Q: What does rev-vdW-DF2 give for tetragonal Nb<sub>4</sub>N<sub>5</sub> (I4/m)?
A: The volume is 11.2 Å³/atom.
In the lab, Nb4N5 (I4/m) shows a volume of 11.28 Å³/atom (diffraction).

Task: estimate the transition-state theory on r2SCAN+rVV10 result for the ligand transfer F* + AlCl(CH3)2 → Cl* + AlF(CH3)2, which hands Cl to a top Al atom (originally bonded to 3 O and 3 F; already with 1 Cl in place of as many F) on fluorinated α-Al2O3(0001), with 15.3 F per nm² (1.37 nm² cell) (remark: this method missed its lab check on barriers; a lower path may exist; a surface atom is also pulled from its site; the products lie above the transition state).
Answer: log10 of the rate of crossing the barrier in s⁻¹ (from the gas at 1 Torr, per free site, 150 °C) -13.0, log10 of the rate of crossing the barrier in s⁻¹ (from the gas at 1 Torr, per free site, 250 °C) -10.5, log10 of the rate of crossing the barrier in s⁻¹ (from the gas at 1 Torr, per free site, 350 °C) -8.8, log10 of the rate constant of crossing the barrier in s⁻¹ (from the adsorbed state, 150 °C) -5.0, log10 of the rate constant of crossing the barrier in s⁻¹ (from the adsorbed state, 250 °C) -1.8 and log10 of the rate constant of crossing the barrier in s⁻¹ (from the adsorbed state, 350 °C) 0.4

Task: estimate the HSE result for N on O's site in amorphous Ga-Zn oxide (Ga:Zn = 1:5) (at an O site originally bonded to Ga at 1.82 Å, Zn at 1.94 Å, Zn at 2.07 Å, Zn at 2.11 Å, Fermi level at the conduction band minimum, against ½N2 and ½O2) (remark: a learned potential made the glass; not checked against measurements, and a related check on crystals missed; a single hole may be bound too weakly; one site in one model).
Answer: formation energy (charge 0) 4.82 eV

Task: estimate the ωB97M(2)//ωB97M-V result for the gas-phase reaction Ag(OEt) → Ag(OH) + C2H4 (remark: not checked against measurements; the program warned about an electronic state).
Answer: activation enthalpy at 298 K (one step) 209.4 kJ/mol

Q: What does r2SCAN+SOC + Boltzmann transport with a constant mean free path give for orthorhombic RbAu<sub>3</sub>Ga<sub>2</sub> (Pnma) (r2SCAN-relaxed structure, b < c < a) (remark: the same calculation in r2SCAN missed its lab check; so anisotropic that a polycrystal's value can lie far from the mean)?
A: The ordinary weak-field Hall coefficient at 295 K (negative if electron-like) (field along a) is -8.39 ×10⁻¹⁰ m³/C, the ordinary weak-field Hall coefficient at 295 K (negative if electron-like) (field along b) is 26.4 ×10⁻¹⁰ m³/C, the ordinary weak-field Hall coefficient at 295 K (negative if electron-like) (field along c) is 2.37 ×10⁻¹⁰ m³/C and the ordinary weak-field Hall coefficient at 295 K (negative if electron-like) (averaged over directions) is 6.79 ×10⁻¹⁰ m³/C.

Task: estimate the rev-vdW-DF2 result for tetragonal ScZn<sub>12</sub> (I4/mmm).
Answer: highest phonon frequency, without LO-TO splitting 281 cm-1, zero-point energy 0.024 eV/atom and vibrational entropy at 298 K per mole of formula units 523.1 J/(mol K)

Task: estimate the transition-state theory on rev-vdW-DF2//r2SCAN+rVV10 result for the reaction O-[C3H9Si]* + Ru(EtCp)2 → O-Ru(EtCp)* + [C3H9Si]EtCp (Ru(EtCp)2 = bis(ethylcyclopentadienyl)ruthenium) at a full inhibitor layer of (dimethylamino)trimethylsilane (bound by SiMe3(NMe2) + H* → SiC3H9* + C2H7N; 2.8 per nm²) on amorphous SiO2 with 4.1 OH per nm² (1.45 nm² cell, gas at 10 Pa) (remark: not checked against measurements; from a constrained structure, not a true saddle; one patch of a glass that a learned potential made; the slab has a lower form; with estimated vibrations).
Answer: log10 of the rate constant of the reaction from the adsorbed state in s⁻¹ (250 °C) -36.0

Task: estimate the r²SCAN result for an O atom (neighbours Ga at 1.90 Å (which has 3 O), In at 2.21 Å (5 O), In at 2.35 Å (6 O), In at 2.41 Å (6 O); 2.64 Å from the defect) at interstitial H (charge -1; as H on metal; nearest metals Ga at 1.6 Å, Ga at 2.1 Å, Zn at 2.9 Å, Ga at 3.2 Å and Ga at 3.2 Å) in amorphous In-Ga-Zn oxide (In:Ga:Zn = 2:1:2) (remark: not checked against measurements; a learned potential made the glass; usually not the lowest form at this charge; without the cell's charged background, about 0.2 eV higher per unit of positive charge; with the core hole its sign may differ).
Answer: initial-state O 1s binding-energy shift (relative to its element's mean in the defect-free film) 0.06 eV and initial-state O 1s binding-energy shift (relative to the same atom without the defect) -0.25 eV

Q: What does LAK on r2SCAN geometries give for an O atom (bonded to 1 Ga and 3 Zn; 3.25 Å from the defect) at an O vacancy (charge +2; the missing O was bonded to 4 Zn; nearest metals Zn at 2.1 Å, Zn at 2.4 Å, Zn at 2.5 Å, Zn at 2.9 Å and Ga at 3.0 Å) in amorphous Ga-Zn oxide (Ga:Zn = 1:2) (remark: such values missed their lab check; a learned potential made the glass; includes a lasting rearrangement of the glass)?
A: The quadrupole coupling C_Q of ¹⁷O is 2.93 MHz.

Q: What does r²SCAN give for a melt-quenched Mo<sub>2</sub>O<sub>5</sub> interlayer about 4 Å thick between bcc Mo(110) electrodes (average of 3 small cells, bottom to top, close-packed directions parallel) (remark: this method missed its lab check; a learned potential made the glass; the film has reacted with the leads)?
A: The rigid work of separation (at the weakest rigid cut) is 3.07 J/m² and the relaxed work of separation (at the weakest rigid cut) is 1.17 J/m².

Q: What does r2SCAN on r2SCAN+rVV10 geometries give for one H2O molecule in vitreous HfAl<sub>2</sub>O<sub>5</sub> (remark: not checked against measurements; a learned potential made the glass; for the intact gas, which may also react with the glass; may be too low, as a cell with no path isn't counted; in some cells counted from a lower form of the glass, or the gas reacts beyond the saddle)?
A: The barrier to diffusion (highest point of the easiest path through the glass, relative to the lowest site, median over 2 cells) is 2.53 eV.

Task: estimate the rev-vdW-DF2 result for S in place of one Co atom 0.1 Å below the Co/Si-terminated CoSi(100) surface (S relaxes off the site) (remark: this method missed its lab check on pure metals; the clean slab may be magnetic; metastable, as the impurity lies lower away from the site).
Answer: substitution energy (S taken from gaseous H2S minus H2, Co returned to ferromagnetic solid Co) -0.30 eV